Computed values

Eu3S4 (europium(II,III) sulfide) in #220 by r2SCAN => a-axis lattice constant 8.576 Å [experimental value: a = 8.527 Å (Th3P4 type)]
zircon-type cerium vanadate by HSE06 => a-axis lattice constant 7.399 Å, unit cell dimension c 6.475 Å [experimental value: a = 7.402, c = 6.498 Å (zircon, 300 K, neutron powder diffraction)]
Heusler Ru2MnGa by r²SCAN+D4 => a-axis lattice constant 5.944 Å [experimental value: a = 5.992 Å (L21, 298 K)]
A15 niobium-tin in #223 by optB86b-vdW => a-axis lattice constant 5.284 Å [experimental value: a = 5.289 Å]